Calculated properties

* Cd3BeS2Te2 (Pmm2): GGA-PBEsol (remark: without LO-TO splitting) highest phonon wavenumber at q = 0 (without LO–TO splitting) 451 cm⁻¹
* MnSe (P63/mmc): r²SCAN (remark: not the ground state; doubtful: it relaxed to a cell whose proportions differ from the given one's by over 8%) average volume per atom 21 Å3/atom; vs experiment: MnSe (P63mc): volume = 24.70 Å³/atom (diffraction)